Computed values

Task: estimate the DFT-PBEsol result for monoclinic ZnHgMg<sub>2</sub>Te<sub>3</sub>S in Cm, No. 8.
Answer: theoretical E<sub>g</sub> 0.99 eV

Q: What does r²SCAN-L give for orthorhombic gallium aluminum arsenide (GaAlAs<sub>2</sub>) in Pmm2, No. 25 (in the GaAlP<sub>2</sub> lattice)?
A: The theoretical E<sub>g</sub> is 1.44 eV.

Q: What does AM05 give for rhombohedral scandium(III) sulfide in R-3c, No. 167?
A: The theoretical E<sub>g</sub> is 1.49 eV.
In the lab, Sc2S3 (Fddd) shows a band gap of 2.53 eV (powder, diffuse reflection spectroscopy).

Task: estimate the DD-r²SCANH+SOC result for orthorhombic HgCdMg<sub>2</sub>S<sub>2</sub>Se<sub>2</sub> in Pmm2, No. 25 ((010) in-plane biaxial strain of +1.5%).
Answer: theoretical E<sub>g</sub> 2.52 eV

Q: What does DFT (LDA) give for hexagonal titanium molybdenum nitride (TiMoN<sub>2</sub>) in P-6, No. 174 (in the ZrMoN<sub>2</sub> lattice)?
A: The theoretical E<sub>g</sub> is 0.00 eV.

Q: What does DFT-HSE06 give for tetragonal NbZrSi<sub>2</sub>As<sub>2</sub> in P4mm, No. 99 (in the TiNbSi<sub>2</sub>As<sub>2</sub> lattice)?
A: The theoretical E<sub>g</sub> is 0.00 eV.

Q: What does DFT-HSE06 give for LaHgAsO in P4/nmm?
A: The theoretical E<sub>g</sub> is 0.85 eV.

Q: What does CAM-B3LYP give for β-beryllium oxide?
A: The theoretical E<sub>g</sub> is 12.62 eV.
As measured, BeO (P63mc) has a band gap of 10.5 eV.

Task: estimate the TPSSh result for tetragonal magnesium cadmium zinc telluride (Mg<sub>2</sub>Cd<sub>2</sub>ZnTe<sub>5</sub>) in I-4m2, No. 119.
Answer: theoretical E<sub>g</sub> 2.09 eV

Task: estimate the WC result for In3Al2As5 in R3m (at 3 GPa).
Answer: theoretical E<sub>g</sub> 0.31 eV

Q: What does DFT-PBEsol give for tetragonal aluminum hafnium nitride (AlHf<sub>4</sub>N<sub>4</sub>) in I4/m, No. 87 (at 8 GPa)?
A: The theoretical E<sub>g</sub> is 0.00 eV.

Q: What does DFT-HSE06 give for CaNbO3 in I4/mcm?
A: The theoretical E<sub>g</sub> is 0.00 eV.

Task: estimate the DFT-HSE06 result for Y3CuSnSe7 in P6_3 (lattice fixed to that of La3CuSnSe7).
Answer: theoretical E<sub>g</sub> 2.28 eV

Q: What does vdW-DF2 give for trigonal manganese gallate in P-3m1, No. 164 (remark: not the ground state)?
A: The theoretical E<sub>g</sub> is 0.00 eV.

Task: estimate the HISS result for orthorhombic silver thiophosphate in Pmn2<sub>1</sub>, No. 31.
Answer: theoretical E<sub>g</sub> 2.83 eV
In experiments on it, the optical gap is 2.43 eV (at room temperature, by diffuse reflectance).

Task: estimate the BLYP result for tetragonal rubidium potassium cadmium telluride (RbKCdTe<sub>2</sub>) in I-4m2, No. 119.
Answer: theoretical E<sub>g</sub> 0.63 eV

Q: What does r²SCAN+SOC give for orthorhombic Cd<sub>4</sub>SeTe<sub>3</sub> in Cmmm, No. 65?
A: The theoretical E<sub>g</sub> is 0.00 eV.

Task: estimate the GW (G₀W₀@r²SCAN) result for tetragonal sodium tantalum nitride (NaTaN<sub>2</sub>) in I-42d, No. 122.
Answer: theoretical E<sub>g</sub> 3.83 eV

Q: What does DFT (LDA) give for tetragonal Zr<sub>2</sub>ZnAl intermetallic in P4/mmm, No. 123?
A: The theoretical E<sub>g</sub> is 0.00 eV.

Q: What does DFT-HSE06 give for trigonal Al<sub>2</sub>BP<sub>3</sub> in P3m1, No. 156 ((0001) in-plane biaxial strain of -1.5%)?
A: The theoretical E<sub>g</sub> is 1.59 eV.

Q: What does DFT-PBEsol give for orthorhombic SnSi<sub>4</sub>C<sub>5</sub> in Imm2, No. 44?
A: The theoretical E<sub>g</sub> is 0.81 eV.

Q: What does DFT-HSE06 give for monoclinic HgBa<sub>2</sub>AsSb in P2<sub>1</sub>/m, No. 11?
A: The theoretical E<sub>g</sub> is 0.74 eV.

Q: What does HISS give for tetragonal hafnium titanium silicide (HfTiSi) in P4/nmm, No. 129 (uniaxial [110] strain of +2.4%)?
A: The theoretical E<sub>g</sub> is 0.00 eV.

Q: What does DFT-HSE06 give for Mg2ZnSSe2 in Cmc21?
A: The theoretical E<sub>g</sub> is 3.55 eV.

Q: What does optB88-vdW give for 8H-silicon carbide (at 6 GPa)?
A: The theoretical E<sub>g</sub> is 1.93 eV.
As measured, SiC (8H, P63mc) at ambient pressure has a band gap of 2.86 eV (indirect, exciton gap).

Task: estimate the HISS result for monoclinic V<sub>2</sub>Pd<sub>8</sub>NiRu intermetallic in C2/m, No. 12 (uniaxial [010] strain of +1.6%).
Answer: theoretical E<sub>g</sub> 0.00 eV

Task: estimate the DFT-HSE06 result for Hf4N in Pm-3m.
Answer: theoretical E<sub>g</sub> 0.00 eV

Q: What does DFT (LDA) give for Ti2O in Cmcm?
A: The theoretical E<sub>g</sub> is 0.00 eV.

Q: What does DD-r²SCANH give for tetragonal zinc cadmium telluride (ZnCdTe<sub>2</sub>) in P-4m2, No. 115 (periodic 3/3 multilayer)?
A: The theoretical E<sub>g</sub> is 2.04 eV.

Task: estimate the DFT-HSE06 result for tetragonal Ga<sub>3</sub>CuSb<sub>2</sub>Te<sub>2</sub> in P-4m2, No. 115.
Answer: theoretical E<sub>g</sub> 0.60 eV

Task: estimate the DFT-HSE06 result for tetragonal AlBP<sub>2</sub> in P-4m2, No. 115 (uniaxial [110] strain of -1%).
Answer: theoretical E<sub>g</sub> 1.30 eV

Task: estimate the SCAN result for Rh in I4/mmm.
Answer: theoretical E<sub>g</sub> 0.00 eV
In the lab, Rh (Fm-3m) shows a band gap of 0 eV (a metal, no gap).